Calculated properties

Calculations on spinel MgRh2O4 (uniaxially strained by -1% along [001]) with DFT (PBEsol) (remark: doubtful) yield a hole effective mass mh* harmonically averaged over directions of 2.807 m_0.
Calculations on Cu2Ge2Se3Te [No. 6] with rev-vdW-DF2 yield a near-Fermi-level density of states (DOS, window half-width ≈ 0.2 eV) of 0.434 states/eV per atom.
With PET-OMat-S (machine-learned potential), we obtain for Ti3Si3N8 [No. 174] a VRH shear modulus G of 58.35 GPa, a VRH Young's modulus of 158.0 GPa, an elastic constant C11 of 255.1 GPa, an elastic constant C12 of 156.9 GPa, an elastic constant C13 of 111.6 GPa and an elastic constant C33 of 353.0 GPa.
Calculations on GdYN2 [P-6m2] (at 5 GPa) with HSEsol yield a largest atomic spin magnetic moment of 6.862 μB.
Calculations on Mg2TiGeO6 [No. 146] (20 GPa) with r2SCAN meta-GGA yield a lattice constant a of 4.886 Å, a cell parameter along the c axis of 13.22 Å, a mass per unit volume of 4.832 g/cm^3, an average nearest-neighbor distance ⟨dNN⟩ of 1.858 Å, a smallest first-neighbour distance of titanium of 1.854 Å and a longest Ti–neighbour distance in the first coordination sphere of 2.032 Å.
Calculations on ordered Sc0.5Al0.5N [No. 123] ((110) biaxial strain, ε∥ = +1.6%, ε⊥ = 0) with DFT (PBEsol) (remark: doubtful) yield a lowest zone-centre optic mode frequency (negative when imaginary) of 79.09 1/cm.
With r2SCAN meta-GGA, we obtain for BaSrHfZrO6 [No. 129] (remark: doubtful: it includes the strain energy of another functional's geometry) a formation enthalpy of -3.60 eV per atom.
With DFT (PBEsol), we obtain for B11 TiAg a mean atomic volume of 16.6 Å³ per atom. When TiAg (P4/mmm) is measured, the volume is 17.17 Å³/atom (diffraction).
Calculations on Mn2CoNi [No. 47] with DFT (PBE) yield a formation enthalpy of -0.04 eV per atom.
Calculations on PbBi2ZrO6 [No. 155] with DFT (PBEsol) yield a hole effective mass mh* harmonically averaged over directions of 0.616 m_0.
With DFT (PBEsol), we obtain for La2YLuO6 [P3m1] (-3% biaxial strain in the (0001) plane) an effective mass of electrons of 1.45 m_0.
With DFT-LDA, we obtain for Zr5Te2Se2 [No. 12] ((100) biaxial strain, ε∥ = +2%, ε⊥ = 0) a calculated energy band gap of 0.00 eV.
Calculations on In2PSb [P-4m2] with DFT (PBEsol) yield a B0 of 52 GPa.
With LDA+SOC, we obtain for WRu [No. 227] a near-Fermi-level density of states (DOS, window half-width ≈ 0.4 eV) of 0.803 states/eV per atom.
With DFT (PBE), we obtain for Hf2ZrTiO8 [R3m] an effective mass of electrons of 2.69 m_0.
Calculations on GaAlSb2 [R3m] with DFT (PBEsol) yield an elastic constant C33 of 103.9 GPa, an elastic constant C44 of 26.55 GPa, a Poisson's ratio νH in the Hill approximation of 0.261, a Vickers hardness HV from an empirical formula of 4.535 GPa, a vL (polycrystal) of 4.354 km s⁻¹ and a transverse sound velocity vt of the polycrystalline aggregate of 2.478 km s⁻¹. In the lab, Al0.5Ga0.5Sb (alloy, F-43m) shows a Knoop hardness of 335 kgf/mm² (polycrystal).
Calculations on β-yttrium disilicate [No. 12] (+2.25% [010]/[100] shear strain) with DFT (PBE) yield a calculated Eg^dir of 4.897 eV.
Calculations on AgO [P42/mmc] (+1.6% biaxial strain in the (001) plane) with PET-OMAD-S (machine-learned potential) yield an E_strain of 1.932 meV per atom and a ⟨σ∥⟩ (tension positive) of 1.403 GPa.
With revTPSS, we obtain for BiNbTe4 [No. 11] a calculated energy band gap of 0.00 eV.
With MACE-MPA-0 (machine-learned potential), we obtain for cerium monosulfide [No. 225] (at the lattice parameters of LaS) a VRH shear modulus G of 35.97 GPa, a VRH Young's modulus of 86.73 GPa, an elastic constant C11 of 130.3 GPa, an elastic constant C12 of 8.52 GPa, an elastic constant C44 of 24.92 GPa and a Poisson's ratio νH in the Hill approximation of 0.206.
Calculations on SrMgSe2 [No. 166] ((0001) biaxial strain, ε∥ = +1.5%, ε⊥ = 0) with HSE06@PBE yield a calculated Eg^dir of 3.088 eV.
With MACE-MPA-0 (machine-learned potential), we obtain for B31 nickel monosilicide a mean atomic volume of 12.1 Å³ per atom. Measurements on NiSi (Pnma) find a volume of 12.15 Å³/atom (diffraction).
With r2SCAN meta-GGA, we obtain for rhodochrosite (MnCO3) [R-3c] (+2% biaxial strain in the (10-10) plane) a magnetization M of 0.00 Bohr magnetons per atom.
With DFT-LDA, we obtain for a 2D slab of As6SSe4Te4 a calculated energy band gap of 0.81 eV.